crystal  symmetry  system  method  remark  result  observed
A15 V3Ir  -  -  r2SCAN meta-GGA  -  lattice parameter along the a axis 4.756 angstrom; mass density 10.65 g/cm^3; avg. NN distance rNN 2.448 angstrom; d_min(V–first shell) 2.378 angstrom; longest center-to-vertex distance in the V coordination polyhedron 2.912 angstrom  a = 4.788 Å (experimental value quoted from ICSD 104591)
hexagonal SrSb  P6_3/mmc  -  DFT (PBEsol)  -  mass density 4.814 g/cm^3; avg. NN distance rNN 3.302 angstrom; lattice parameter along the a axis 5.059 angstrom; cell length c 6.517 angstrom; average of the 6 shortest interatomic distances from the Sr site 3.345 angstrom  -
rhombohedral Bi2Te3  R-3m  -1.2% uniaxial strain along [1-100]  GFN1-xTB (tight binding)  without LO-TO splitting  maximum zone-center phonon frequency (no LO-TO splitting) 177 cm-1  unstrained Bi2Te3 (R-3m): highest zone-centre phonon = 132.1 cm⁻¹ (Raman)
FeSi-type manganese monosilicide  -  +2.25% biaxial strain in the (001) plane, other dimensions held  PBEsol+DMFT  -  largest lasting magnetic moment of any d shell in the paramagnetic regime 0.950 μ_B; largest instantaneous d-shell magnetic moment 2.118 μ_B; quasiparticle mass enhancement 2.195  -
tetragonal HfIrCu2  P4/mmm  -  DFT (PBEsol)  without LO-TO splitting  maximum zone-center phonon frequency (no LO-TO splitting) 220 cm-1  -
tetragonal K2CdZrO4  I-4  -  r2SCAN meta-GGA  -  electron effective mass m* 0.58 m_e  -
monoclinic niobium diphosphide (NbP2)  C2/m  -  HSE06 hybrid DFT  -  volume per atom 15.7 Å³/atom  -
trigonal Rh2In2Sn  P-3m1  -  BLYP  -  electronic density of states near the Fermi level (within about 0.2 eV) 0.675 states/eV per atom; Hill-averaged shear modulus GH 30.38 GPa; Hill Young's modulus EH 81.24 GPa; c11 115.9 GPa; c12 59.11 GPa; c13 66.66 GPa  -
zinc-blende SiGe  -  +1.2% biaxial strain in the (111) plane  DFT (PBEsol)  without LO-TO splitting  maximum zone-center phonon frequency (no LO-TO splitting) 403 cm-1  Si0.5Ge0.5 (diamond-type random alloy, Fd-3m): highest zone-centre phonon = 490 cm⁻¹ (film, 300 K, Raman scattering)
cubic NiCu3  Pm-3m  on the lattice of NiPt3  HSE12s  -  calculated VBM–CBM gap 0.00 eV  unstrained Cu0.75Ni0.25 (alloy, Fm-3m): band gap = 0 eV (metallic, no gap)
tetragonal Ga2AlBN4  P-42m  -  r2SCAN meta-GGA  -  formation energy -0.88 eV atom⁻¹  -
orthorhombic CaAlGaTe4  Ama2  -  DFT (PBEsol)  -  compression modulus 30 GPa  -
rhombohedral Zn7Se5Te2  R3m  -  r2SCAN meta-GGA  -  lattice parameter along the a axis 4.101 angstrom; cell length c 70.25 angstrom; mass density 5.393 g/cm^3; avg. NN distance rNN 2.475 angstrom  -
orthorhombic BaSrO4  Amm2  -  r2SCAN meta-GGA  -  volume per atom 19.1 Å³/atom  -
orthorhombic Cu2SiS3  Imm2  -  HSE06 hybrid DFT  -  volume per atom 17.8 Å³/atom  -
hexagonal erbium disilicide (ErSi2)  P6/mmm  -  PBEsol+U  not the ground state; doubtful: the run may have ended in a false, metastable or unconverged electronic or spin state; without LO-TO splitting  maximum zone-center phonon frequency (no LO-TO splitting) 437 cm-1  -
rhombohedral Sr3VAsO8  R3m  -  TM  -  calculated minimum direct energy gap 4.034 eV  -
hexagonal Re7Os  P-6m2  -  r2SCAN meta-GGA  -  formation energy -0.03 eV atom⁻¹  -
orthorhombic IrGa  Pnma  -  r2SCAN meta-GGA  -  electronic density of states near the Fermi level (within about 0.2 eV) 0.461 states/eV per atom  -
rhombohedral CaIn2TiO6  R3  -  DFT (PBEsol)  -  Hill-averaged shear modulus GH 59.31 GPa; Hill Young's modulus EH 158.0 GPa; c11 265.8 GPa; c12 142.9 GPa; c13 101.4 GPa  -
orthorhombic LuTiNO2  I2_12_12_1  -  HSE06 hybrid DFT  -  electron effective mass m* 0.71 m_e  -
tetragonal Mo3HfCN3  P4mm  -  r²SCAN+SOC  -  volume per atom 10.6 Å³/atom  -
tetragonal Ti2PdFeZn2In2  P-4m2  -  DFT (PBEsol)  -  magnetic moment 0.11 Bohr magnetons per atom  -
Sn3Pb2Si3  P3m1  +1% biaxial strain in the (10-10) plane  r2SCAN meta-GGA  -  cell length c 14.66 angstrom; mass density 5.727 g/cm^3; avg. NN distance rNN 2.651 angstrom; d_min(Sn–first shell) 2.618 angstrom; longest center-to-vertex distance in the Sn coordination polyhedron 2.958 angstrom; strain perpendicular to the (10-10) plane -0.513 %  -